{"compound": "bcc Nb", "experiment": "volume 17.98 Å³/atom (diffraction)", "method": "r2SCANh", "average volume per atom [Å3/atom]": 18.0}
{"compound": "Sr4AgAu", "space_group": "P4/mmm, tetragonal", "method": "r²SCAN", "abs(CQ) for Au [MHz]": 54.5, "highest-frequency Au NQR line [MHz]": 27.3}
{"compound": "α-FeP4", "space_group": "P21/c", "system": "interstitial H", "method": "HSE06", "trap level Et − Ev (+/-) [eV]": 1.35, "trap depth Ec − Et (+/-) [eV]": 0.70}
{"compound": "Lu2WO6", "space_group": "P2_12_12_1, orthorhombic", "system": "interstitial W (W_i), in the growth limit that most favours this defect", "method": "r2SCAN with HSE06 band edges", "remark": "further charges may be stable; From another starting structure this defect rearranged the whole cell, so a lower form exists, its energies are upper limits, and its levels may be wrong", "defect formation enthalpy with the Fermi energy at midgap [eV]": 0.36}
{"compound": "Mg7Mn", "space_group": "P-6m2, hexagonal", "method": "r2SCAN + SOC", "local orbital moment on Mn for spin quantisation along the c axis [μB]": 0.017, "Mn orbital magnetic moment (spin quantization axis along a) [μB]": 0.014}
{"compound": "LiAg2IrF8", "space_group": "P2/m, monoclinic", "system": "193Ir Mössbauer parameters", "method": "r2SCAN+rVV10", "Ir Mössbauer ΔEQ [mm/s]": -4.73, "electric field gradient (EFG) Vzz at iridium nuclei [×10²¹ V/m²]": -30.5, "η of the EFG at Ir": 0.19}
{"compound": "HfNbFe2", "space_group": "P4/mmm, tetragonal", "method": "r2SCAN + SOC", "magnetic anisotropy constant K [MJ/m³]": 0.16, "magnetocrystalline energy [meV per magnetic atom]": 0.031}
{"compound": "Ca3Ga2Si3O12 garnet", "system": "evaluated at temperature T = 600 K", "method": "r²SCAN", "lattice thermal conductivity (kL) [W/m·K]": 4.4, "lattice thermal conductivity of a polycrystal with 100 nm grains [W/m·K]": 3.5, "lattice component of thermal diffusivity [mm²/s]": 1.3}
{"compound": "a-Co0.77Y0.23", "method": "r²SCAN", "remark": "a learned potential made the glass; the density missed its lab check", "mean coordination by solid-angle shells": 11.950, "mean bond length by solid-angle shells [Å]": 2.744}
{"compound": "BaYAuSe3", "space_group": "Cmcm, orthorhombic", "method": "HSE06 + SOC", "intrinsic thermopower at 900 K [uV/K]": -19}
{"compound": "VCrPd", "space_group": "P4/nmm, tetragonal", "method": "r2SCAN + SOC", "magnetic anisotropy constant K [MJ/m³]": -0.23, "magnetocrystalline energy [meV per magnetic atom]": -0.030}
{"compound": "TiSi on In2AsP(001)", "method": "r2SCAN with HSE06 band edges", "remark": "this method failed a lab check: a barrier's change between two contacts on one III–V crystal; this method failed a lab check: a barrier's change between two nitrides or other such compounds on Si or Ge", "Schottky barrier height for electrons [eV]": 0.02, "Schottky barrier height for holes [eV]": 0.73}
{"compound": "ordered Zr0.5Ti0.5O2", "space_group": "P2/c, monoclinic", "system": "Nb dopant on a Ti site (Nb_Ti), in the growth limit that most favours this defect", "method": "r2SCAN with HSE06 band edges", "remark": "further charges may be stable", "defect formation enthalpy with the Fermi energy at midgap [eV]": -0.99}
{"compound": "ZrRu3B2", "space_group": "P6/mmm, hexagonal", "method": "r²SCAN", "abs(CQ) for Ru [MHz]": 78.5, "highest-frequency Ru NQR line [MHz]": 22.2, "electric field gradient (EFG) Vzz at boron nuclei [×10²¹ V/m²]": -0.23, "η of the EFG at B": 0.01, "abs(CQ) for B [MHz]": 0.224, "highest-frequency B NQR line [MHz]": 0.112}
{"compound": "BaTi5O11", "space_group": "P2_1/c, monoclinic", "system": "neutral Ti vacancy (V_Ti), Wyckoff 4e, x = 0.29, y = 0.66, z = 0.05, titanium-rich growth conditions", "method": "r²SCAN", "energy of formation with atoms fixed at their unrelaxed positions [eV]": 16.59, "ΔM_net [μB]": 2}
{"compound": "Ba4SrAu", "space_group": "P2_1/m, monoclinic", "method": "r²SCAN", "abs(CQ) for Au [MHz]": 188, "highest-frequency Au NQR line [MHz]": 101}
{"compound": "Rb2IrBr2Cl4", "space_group": "I4/mmm, tetragonal", "method": "r2SCAN+rVV10", "η of the EFG at Rb": 0.00, "electric field gradient (EFG) Vzz at iridium nuclei [×10²¹ V/m²]": 17.1, "η of the EFG at Ir": 0.00}
{"compound": "La5Au3", "space_group": "P6_3/mcm, hexagonal", "method": "r²SCAN", "electric field gradient (EFG) Vzz at gold nuclei [×10²¹ V/m²]": -11.4, "η of the EFG at Au": 0.80, "abs(CQ) for Au [MHz]": 150, "highest-frequency Au NQR line [MHz]": 82.9}
{"compound": "Rh4AuZnGa2", "space_group": "P4/mmm", "method": "r²SCAN", "electric field gradient (EFG) Vzz at gold nuclei [×10²¹ V/m²]": -1.45, "η of the EFG at Au": 0.00, "abs(CQ) for Au [MHz]": 19.2, "highest-frequency Au NQR line [MHz]": 9.61}
{"compound": "Y4AuPSe2", "space_group": "P2/m, monoclinic", "system": "197Au Mössbauer parameters", "method": "r²SCAN", "Au Mössbauer ΔEQ [mm/s]": 1.79, "electric field gradient (EFG) Vzz at gold nuclei [×10²¹ V/m²]": 16.3, "η of the EFG at Au": 0.49}
{"compound": "ZnIn2Se3S", "space_group": "P1, triclinic", "method": "r2SCAN+rVV10", "root mean square displacement (RMSD) of Zn along the crystallographic a axis at 298 K [Å]": 0.119, "root-mean-square displacement of zinc atoms along b at 298 K [Å]": 0.120, "√⟨u_c²⟩ of Zn at 298 K [Å]": 0.121, "root mean square displacement (RMSD) of In along the crystallographic a axis at 298 K [Å]": 0.117, "root-mean-square displacement of indium atoms along b at 298 K [Å]": 0.116, "√⟨u_c²⟩ of In at 298 K [Å]": 0.112}
{"compound": "Mg2Ir3Ge", "space_group": "R-3m", "method": "r²SCAN", "bulk modulus [GPa]": 184}
{"compound": "TaO2", "space_group": "I4_1/a, tetragonal", "method": "HSE06 + SOC", "σ/τ (undoped, 600 K) [×10¹⁸ per Ω m s]": 3.2e-05}
{"compound": "In0.3125Al0.5625Ga0.125N/In0.1875Al0.8125N on GaN(0001)", "method": "HSE06 + SOC", "remark": "this method failed a lab check: barrier for holes", "valence band step from In0.1875Al0.8125N to In0.3125Al0.5625Ga0.125N [eV]": 0.267}